Simulation summary

Compound & Space group & Case & Method & Remark & Result & expt. \\
\hline
SnTaSe₂ (11-20) surface & No. 187 & 6.8 Å film & HSE06 hybrid DFT & - & density of electronic states g(E) within roughly 0.2 eV on either side of the Fermi level 0.280 states/eV per atom & - \\
CoAl5 & P-3m1 & (10-10) surface, 4.9 Å film & HSE06 hybrid DFT & - & density of electronic states g(E) within roughly 0.2 eV on either side of the Fermi level 0.333 states/eV per atom; maximum local spin moment 1.644 Bohr magnetons & - \\
NbCaB₄ & - & slab cut parallel to the (11-20) plane, about 8 Å thick, with Sr for the outermost Ca & HISS & - & density of electronic states g(E) within roughly 0.2 eV on either side of the Fermi level 0.298 states/eV per atom & - \\
Ru₃W (100) surface & No. 139 & 3.8 Å film & HSE06 hybrid DFT & - & density of electronic states g(E) within roughly 0.2 eV on either side of the Fermi level 0.805 states/eV per atom & - \\
Pd₅ZrSc₄ (110) surface & No. 123 & 6.8 Å film & GGA-PBEsol & - & density of electronic states g(E) within roughly 0.2 eV on either side of the Fermi level 0.797 states/eV per atom & - \\
V₂MgSe₄ & No. 12 & - & GGA-PBEsol & - & density of electronic states g(E) within roughly 0.2 eV on either side of the Fermi level 0.505 states/eV per atom & - \\
AlCu₂Pt & No. 119 & - & r²SCAN+SOC & - & density of electronic states g(E) within roughly 0.2 eV on either side of the Fermi level 0.321 states/eV per atom; Fermi-surface average of vF 8.005 10⁵ m/s & - \\
Ni₄CoFe₅ (101) surface & No. 83 & 8.9 Å film & HISS & doubtful: the cells may be in different spin or electronic states, so their differences needn't come from the stated change & density of electronic states g(E) within roughly 0.2 eV on either side of the Fermi level 0.132 states/eV per atom; spin polarization near EF 72.11 %; maximum local spin moment 3.351 Bohr magnetons & - \\
NbV2Mo & P4/mmm & (110) surface, 4.3 Å film & r²SCAN+SOC & - & density of electronic states g(E) within roughly 0.2 eV on either side of the Fermi level 1.523 states/eV per atom & - \\
Nb5V & C2/m & - & r2SCAN meta-GGA & - & density of electronic states g(E) within roughly 0.2 eV on either side of the Fermi level 1.491 states/eV per atom & - \\
InPd₂Ce & No. 194 & - & r2SCAN meta-GGA & - & density of electronic states g(E) within roughly 0.2 eV on either side of the Fermi level 1.258 states/eV per atom; spin polarization near EF 55.51 %; maximum local spin moment 0.791 Bohr magnetons & ordered moment 0.11 μB (for Ce, In NMR and NQR in the antiferromagnetic state) \\
PdGeSe₄ & No. 10 & - & MS-B86bl & - & density of electronic states g(E) within roughly 0.2 eV on either side of the Fermi level 0.221 states/eV per atom & - \\
SrPdZnSn2 & - & (100) film, about 9 Å thick (on the ordered crystal's own axes) & DFT-LDA & doubtful & density of electronic states g(E) within roughly 0.2 eV on either side of the Fermi level 0.546 states/eV per atom & - \\
Au₂PtMg₃ (101) surface & No. 123 & 9.1 Å film & HSE06 hybrid DFT & - & density of electronic states g(E) within roughly 0.2 eV on either side of the Fermi level 0.308 states/eV per atom & - \\
SnNi₅ & No. 65 & - & BEEF-vdW & - & density of electronic states g(E) within roughly 0.2 eV on either side of the Fermi level 1.335 states/eV per atom; spin polarization near EF -11.12 %; maximum local spin moment 0.061 Bohr magnetons & - \\
strontium mononitride (SrN) & No. 12 & - & r²SCAN+rVV10 & - & density of electronic states g(E) within roughly 0.2 eV on either side of the Fermi level 0.493 states/eV per atom & - \\
PtIrLaSi₂ (100) surface & No. 129 & 8.4 Å film & WC & - & density of electronic states g(E) within roughly 0.2 eV on either side of the Fermi level 0.611 states/eV per atom & - \\
Ta6Nb5 & C2/m & (100) surface, 11.7 Å film & r²SCAN+rVV10 & - & density of electronic states g(E) within roughly 0.2 eV on either side of the Fermi level 1.220 states/eV per atom & - \\
Cu₂Ag₇ (100) surface & No. 2 & 14.4 Å film & HISS & doubtful: a label or description may not fit the structure that was computed & density of electronic states g(E) within roughly 0.2 eV on either side of the Fermi level 0.213 states/eV per atom & - \\
RhAuGa3 & C2/m & (110) surface, 13.1 Å film & r²SCAN+D3(BJ) & - & density of electronic states g(E) within roughly 0.2 eV on either side of the Fermi level 0.322 states/eV per atom & - \\
CoFe₃Mn (110) surface & No. 44 & 4.0 Å film & r2SCAN meta-GGA & - & density of electronic states g(E) within roughly 0.2 eV on either side of the Fermi level 0.869 states/eV per atom; spin polarization near EF -66.90 %; maximum local spin moment 3.554 Bohr magnetons & - \\
potassium hexafluoroplatinate(V) (KPtF₆) & No. 148 & (11-20) surface plane, 3.7 Å film & N12 & - & density of electronic states g(E) within roughly 0.2 eV on either side of the Fermi level 1.753 states/eV per atom & - \\
NiCo₄ & - & slab cut parallel to the (110) plane, about 8 Å thick ({210} on the underlying cubic axes) & GGA-PBEsol & - & density of electronic states g(E) within roughly 0.2 eV on either side of the Fermi level 1.149 states/eV per atom; spin polarization near EF -68.39 %; maximum local spin moment 1.913 Bohr magnetons & - \\
NbTi2SiC4 & P3m1 & (11-20) surface, 6.5 Å film & rMS-RPBEl & - & density of electronic states g(E) within roughly 0.2 eV on either side of the Fermi level 0.382 states/eV per atom & - \\